Calculated properties

| compound | symmetry | case | method | remark | result | experimental value |
|---|---|---|---|---|---|---|
| hexagonal Mn3Ge | P63/mmc | Ag substituting for Ge, 1 in 6 | r²SCAN | - | density of states within about 0.4 eV of the Fermi energy 0.740 states/eV per atom; spin polarization near the Fermi level -43.98 %; total magnetic moment per cell 66.3 μB; maximum spin magnetic moment on a single atom 3.827 μB | - |
| tetragonal CdHgZn<sub>6</sub>Se<sub>8</sub> | P-42m, No. 111 | point defect Se<sub>i</sub><sup>0</sup>, 32-site supercell, all Δμ = 0 relative to the elemental phases | r²SCAN | - | E<sub>f</sub> 1.98 eV | - |
| monoclinic Mg<sub>3</sub>Zn<sub>3</sub>S<sub>4</sub>Se<sub>2</sub> | Cm, No. 8 | point defect P<sub>Se</sub> (next to 2 Mg and 2 Zn), substituted fraction x = 1/6 | GW (G0W0@r2SCAN) | - | theoretical largest spacing between adjacent energy levels near the Fermi level 1.730 eV; theoretical E<sub>gap</sub> (HOMO-LUMO) 1.524 eV | - |
| orthorhombic NiCu<sub>3</sub> | Pmmn, No. 59 | (001) slab, 4.3 Å slab | r²SCAN | - | mean nearest-neighbour (NN) spacing 2.424 Å; geometric slab thickness excluding atomic radii 2.599 Å; shortest interatomic distance 2.411 Å | - |
| tetragonal Ga<sub>4</sub>NPAs<sub>2</sub> | I-42m, No. 121 | (100) slab, 10.6 Å slab | r²SCAN | - | surface energy γ 1.30 J/m2 | - |
| monoclinic Li<sub>4</sub>SnPbS<sub>4</sub>Se<sub>2</sub> | Cm, No. 8 | - | r²SCAN | - | formation energy from the elements -0.95 eV/atom | - |
| Nb5Te4 | I4/m | - | r²SCAN | - | unit-cell edge length a 10.38 Å; lattice parameter c 3.706 Å | a = 10.231, c = 3.719 Å (diffraction) |
| tetragonal InAl<sub>2</sub>As<sub>2</sub>Sb | I-4m2, No. 119 | (100) slab, 8.5 Å slab | LDA | - | EA 4.13 eV | - |
| tetragonal ZrRu<sub>2</sub>Sn | P4/mmm, No. 123 | point defect v<sub>Sn</sub><sup>0</sup>, 32-site supercell | HSE06 | - | theoretical E<sub>gap</sub> (HOMO-LUMO) 0.000 eV | - |
| triclinic Ga<sub>6</sub>AlAs<sub>4</sub>Sb<sub>3</sub> | P1, No. 1 | point defect Al<sub>i</sub><sup>0</sup>, 28-site supercell | r2SCAN+D3(BJ)-ATM | - | theoretical E<sub>gap</sub> (HOMO-LUMO) 0.000 eV | - |
| monoclinic ScCu<sub>2</sub>O<sub>4</sub> | C2/c, No. 15 | point defect Lu<sub>Sc</sub>, substituted fraction x = 1/4 | r2SCAN+D3(BJ)-ATM | doubtful: the cells may differ in a second way, such as a distortion that only some of them made, so their differences needn't come from the stated change | density of states within about 0.4 eV of the Fermi energy 0.193 states/eV per atom; spin polarization near the Fermi level 48.53 %; maximum spin magnetic moment on a single atom 0.574 μB | - |
| NdRh2Ge2 | I4/mmm | - | PBEsol | doubtful | density of states within about 0.2 eV of the Fermi energy 1.366 states/eV per atom | - |
| rhombohedral Sb<sub>4</sub>Te<sub>3</sub> | R-3m, No. 166 | point defect Ca<sub>Sb</sub> (6-fold site), substituted fraction x = 1/16 | optB86b-vdW | doubtful: it includes the strain energy of another functional's geometry | substitution energy -2.90 eV | - |
| tetragonal Mg<sub>2</sub>HgZn<sub>2</sub>Se<sub>5</sub> | I-4m2, No. 119 | (100) slab, 6.2 Å slab | HSE06 | - | theoretical lowest direct band-gap energy E<sub>dir</sub> 2.266 eV | - |
| tetragonal CoPt<sub>5</sub>Ni<sub>4</sub> | P4/mmm, No. 123 | (110) slab, 3.8 Å slab | HSE06 | - | theoretical energy gap 0.00 eV | - |
| rhombohedral In<sub>5</sub>Al<sub>3</sub>As<sub>4</sub>Sb<sub>4</sub> | R3m, No. 160 | point defect v<sub>In</sub><sup>0</sup> (site 1 of 5), 64-site supercell, all Δμ = 0 relative to the elemental phases | PBEsol | doubtful | E<sub>f</sub> 3.01 eV | - |
| Ge3Si2C | I-4m2 | (100) surface, 5.5 Å film, hydrogen-capped | vdW-DF3-opt2 | - | EA 3.87 eV | - |
| rhombohedral LaNiCuGa | R3m, No. 160 | point defect Pt<sub>Ni</sub>, substituted fraction x = 1/8 | HSE06 | - | density of states within about 0.4 eV of the Fermi energy 0.531 states/eV per atom | - |
| tetragonal Fe<sub>2</sub>NiPt | P4/mmm, No. 123 | - | PBEsol | - | unit-cell edge length a 2.567 Å; lattice parameter c 3.678 Å; mass per unit volume 12.52 g/cm3; mean nearest-neighbour (NN) spacing 2.567 Å; average distance from Pt to its 12 nearest neighbors 2.579 Å; average distance from Ni to its 12 nearest neighbors 2.579 Å | - |
| rhombohedral CsRbScAgF<sub>6</sub> | R3, No. 146 | - | HSE06 | - | V/N 18.2 Å³/atom | - |
| tetragonal Ca<sub>2</sub>Pd<sub>4</sub>InSb<sub>3</sub> | P-4m2, No. 115 | - | PBEsol | - | density of states within about 0.4 eV of the Fermi energy 0.488 states/eV per atom | - |
| hexagonal InVSe<sub>2</sub> | P-6m2, No. 187 | - | r²SCAN | - | density of states within about 0.2 eV of the Fermi energy 0.556 states/eV per atom; mean Fermi velocity ⟨v<sub>F</sub>⟩ 3.542 10⁵ m/s | - |
| tetragonal silver zinc phosphate | I-4, No. 82 | point defect Si<sub>P</sub>, substituted fraction x = 1/5 | r2SCANh | - | theoretical largest spacing between adjacent energy levels near the Fermi level 2.732 eV; theoretical E<sub>gap</sub> (HOMO-LUMO) 0.352 eV; total magnetic moment per cell 1 μB; maximum spin magnetic moment on a single atom 0.130 μB | - |
| orthorhombic Ti<sub>2</sub>Ru | Cmcm, No. 63 | (010) slab, 19.8 Å slab | r2SCAN+D3(BJ)-ATM | - | surface energy γ 2.81 J/m2 | - |
| hexagonal Ti<sub>2</sub>Al | P-62m, No. 189 | (10-10) slab, 17.3 Å slab | SG4 | - | density of states within about 0.2 eV of the Fermi energy 0.801 states/eV per atom | - |
| monoclinic ZrPtSSe<sub>3</sub> | Cm, No. 8 | nanosheet, N = 2 layers | r2SCAN+D3(BJ) | doubtful | IP 5.42 eV | - |
| orthorhombic Sr<sub>4</sub>Cu<sub>4</sub>Bi<sub>3</sub>Sb | Imm2, No. 44 | - | HSE06 | - | energy of mixing ΔE<sub>mix</sub> (reference states: SrCuBi and SrCuSb, both in space group P63/mmc) 1.524 meV per atom | - |
| orthorhombic LiCaAs | Pnma, No. 62 | (001) slab, 15.7 Å slab | r²SCAN | - | surface energy γ 0.88 J/m2 | - |
| tetragonal FeIr<sub>7</sub> | I4/mmm, No. 139 | point defect Co<sub>Fe</sub>, substituted fraction x = 1/4 | PBEsol | - | unit-cell edge length a 5.376 Å; lattice parameter c 7.608 Å; average distance from the dopant site to its 12 nearest neighbors 2.687 Å; volumetric strain based on volume per atom -0.176 % | - |
| orthorhombic V<sub>4</sub>HfTiO<sub>10</sub> | Amm2, No. 38 | point defect Va<sub>O</sub><sup>0</sup> (next to 1 Hf and 2 V), 48-site supercell | B1WC | doubtful | theoretical largest spacing between adjacent energy levels near the Fermi level 1.318 eV; theoretical E<sub>gap</sub> (HOMO-LUMO) 1.318 eV | - |
| orthorhombic YLu<sub>2</sub>TaO<sub>7</sub> | Cmcm, No. 63 | - | CAM-B3LYP | - | theoretical largest spacing between adjacent energy levels near the Fermi level 8.314 eV; theoretical E<sub>gap</sub> (HOMO-LUMO) 8.314 eV | - |
| cubic Rh<sub>2</sub>NiGe | Fm-3m, No. 225 | (110) slab, 6.2 Å slab | HSE06 | doubtful: it includes the strain energy of another functional's geometry | surface energy γ 1.14 J/m2 | - |